First-principles data

Formula, Space group, System, Theory, Remark, Result, measured
potassium sodium gold oxide (KNa2AuO2), "Pnnm, No. 58", -, r²SCAN, -, bulk modulus 37 GPa, -
WCrSn, P4/nmm, (001) surface, r²SCAN, -, work function 4.44 eV, -
RbTlGaAlS4, C2/c, -, r²SCAN, -, net magnetic moment 0.00 μB per atom, -
platinum copper germanide (Pt6CuGe), "Fm-3m, No. 225", -, r²SCAN, -, density 18.33 g/cm³; cohesive energy 5.42 eV/atom; states at Fermi level 0.759 per eV per atom, -
magnesium zinc titanium sulfide (Mg24Zn7TiS32), "Pm-3m, No. 221", -, GGA-PBEsol, -, calculated band gap 0.00 eV, -
Ba26YO26N, "P-3m1, No. 164", -, r²SCAN, -, density 5.97 g/cm³; energy above competing phases 26 meV/atom; cohesive energy 5.22 eV/atom, -
PaSbO4, "Pna21, No. 33", -, r²SCAN, -, shear modulus 36 GPa; Young's modulus 82 GPa, -
Ca3GeTe4, R3m, -, "the study of doping limits (r2SCAN+rVV10, against HSE06's band edges)", -, n-type doping limit below the conduction-band bottom 0.70 eV, -
zirconium copper silicide (ZrCu2Si2), "P4/nmm, No. 129", -, r²SCAN, -, volume 14.3 Å³ per atom, -
RuIr2 intermetallic, "P-3m1, No. 164", -, r²SCAN, -, mean surface energy of the equilibrium shape 2.61 J/m²; flatness of the equilibrium shape 1.16; elongation of the equilibrium shape 1; formation energy of a 5 nm particle 0.282 eV per atom, -
FeNi8Ga3, Immm, -, r²SCAN, -, density 9.04 g/cm³; energy above competing phases 24 meV/atom; cohesive energy 4.46 eV/atom; states at Fermi level 0.48 per eV per atom, -
carbon subsulfide, "Cmce, No. 64", -, r2SCAN+rVV10, -, volume 20.4 Å³ per atom, -
strontium nickel oxide (SrNiO2), "Pnma, No. 62", "(0 0 1) slab, spin-unpolarized", r²SCAN, -, ionization potential 1.90 eV, -
Ba3P6O6N8, "P-3, No. 147", -, r2SCAN+rVV10, -, volume 12.9 Å³ per atom, "volume = 13.03 Å³/atom (297 K, diffraction)"
mercury zinc oxide (HgZn2O3), "Fdd2, No. 43", -, r²SCAN, -, density 7.81 g/cm³; energy above competing phases 82 meV/atom; cohesive energy 3.13 eV/atom, -
NiMn3Mo2N6, R-3m, -, r²SCAN, -, largest atomic moment 3.55 μB; magnetisation 0.00 T; size of the spin polarisation at Fermi level 0.00 %; lead of parallel spins over the best other order -159 meV per magnetic atom, -
palladium aluminum tin silicide (Pd6AlSnSi), "P-6, No. 174", -, GGA-PBEsol, -, density 10.00 g/cm³; states at Fermi level 0.33 per eV per atom, -
gadolinium ruthenium oxide (Gd3RuO7), "Cmcm, No. 63", -, HSE06, -, calculated band gap 2.16 eV, -
Cs2Ba4Sc20Hf2Ge6N17, I4/mmm, -, r²SCAN, -, work function of the lowest termination of the easiest face 0.94 eV, -
scandium magnesium carbide (Sc2MgC), "P4/nmm, No. 129", dilute solid solution of oxygen, r²SCAN, -, heat of solution of O on C's site -7.14 eV; heat of solution of O on C's site at saturation -0.29 eV; change of volume by one atom of O on C's site -3.3 Å³, -
Zr30Ag5In12Ga, I422, -, GGA-PBEsol, the magnetic order is undecided, net magnetic moment 0.17 μB per atom, -
RhSiSe3, "R-3, No. 148", -, r2SCAN+rVV10, -, volume 21.2 Å³ per atom, -
silver aluminum tin selenide (AgAlSnSe4), "I-4, No. 82", point defect Be_{Al}, "the study of a defect (r2SCAN, along one configuration coordinate)", -, "width of the defect's emission band at half its height, at 300 K 0.15 eV", -
beryllium vanadium oxide (BeV2O4), "P21/c, No. 14", (0 1 0) slab, r2SCAN+U, -, surface energy 1.84 J/m², -